Formula & Symmetry & System & Method & Remark & Result & experimental value \\
\hline
tetragonal TiTaRu4Al2 & P4/mmm, tetragonal & - & r2SCAN meta-GGA & - & a-axis lattice constant 4.318 Å; c 6.103 Å & - \\
monoclinic K2Li2HfSe4 & C2/m, monoclinic & neutral vacant Se site (Vac_{Se}) (3-fold site), 27-atom cell & optB86b-vdW & - & calculated widest band gap in the vicinity of the Fermi level 1.563 eV; calculated energy gap between occupied and unoccupied states 0.144 eV & - \\
GaB2As2Sb & Imm2 & (100) surface, 5.3 Å film & r2SCAN+SOC & - & calculated energy gap 0.00 eV & - \\
L21 MnRu2Sb & - & - & DFT-LDA & - & density of electronic states g(E) within roughly 0.4 eV on either side of the Fermi level 0.595 states/eV per atom; spin polarization near E_F 85.86 %; maximum local spin moment 3.264 Bohr magnetons; MCA energy (positive for easy-axis anisotropy) 0.000 meV atom⁻¹; K_MCA (> 0 for an easy axis) 0.000 MJ/m³; element-resolved orbital moment for the most magnetic element 0.047 Bohr magnetons & ordered moment 4.4 μB (for Mn, neutron diffraction) \\
monoclinic Rb2Li4Br5Cl & C2, monoclinic & - & r2SCAN meta-GGA & - & electron band mass 0.38 m₀ & - \\
orthorhombic FePd5 (0 1 0) surface & Cmmm, orthorhombic & 22.9 Å film & SOGGA & - & electron work function 4.94 eV & - \\
rhombohedral Mg2Rh3Ge2 & R-3m, rhombohedral & - & WC & doubtful: it includes the strain energy of another functional's geometry & ΔE_f -0.54 eV atom⁻¹ & - \\
In2HfCl2Br4 & C2/m & - & DFT (PBEsol) & - & ΔE_f -1.29 eV atom⁻¹ & - \\
monoclinic Ti6P2O & C2/m, monoclinic & - & HSE06 hybrid DFT & - & calculated energy gap 0.00 eV & - \\
tetragonal Ba2Nb5O9 & P4/mmm, tetragonal & substitutional Rb impurity at the Ba site (Rb_{Ba}), 1 in 4 & optB88-vdW & doubtful: it includes the strain energy of another functional's geometry & energy of substitution 1.81 eV & - \\
orthorhombic Y2Sc6Sb3As5 & Imm2, orthorhombic & - & r2SCAN meta-GGA & - & As–neighbour distance averaged over the 6 closest atoms 2.854 Å & - \\
rock-salt indium monoselenide & Fm-3m, cubic & substitutional vanadium impurity at the In site, 6.25% V & r2SCAN meta-GGA & - & density of electronic states g(E) within roughly 0.4 eV on either side of the Fermi level 0.382 states/eV per atom; spin polarization near E_F -0.13 %; net spin magnetic moment per cell 2.937 Bohr magnetons; maximum local spin moment 2.563 Bohr magnetons & - \\
SrInBi2 & P4/mmm & neutral Bi vacancy, 32-atom cell & r2SCAN meta-GGA & - & density of electronic states g(E) within roughly 0.4 eV on either side of the Fermi level 0.451 states/eV per atom & - \\
tetragonal Hf5MnRh4 (1 1 0) surface & P4/mmm, tetragonal & 6.8 Å film & DFT (PBEsol) & - & maximum local spin moment 2.393 Bohr magnetons & - \\
tetragonal praseodymium oxytelluride & I4/mmm, tetragonal & - & HSE06 hybrid DFT & doubtful & calculated energy gap 2.64 eV & optical gap 2.6 eV (roughly, at an unstated temperature, from a diffuse-reflectance Tauc plot, on a powder) \\
CaAuInGa & Cmc21 & - & r2SCAN meta-GGA & - & density of electronic states g(E) within roughly 0.2 eV on either side of the Fermi level 0.304 states/eV per atom & - \\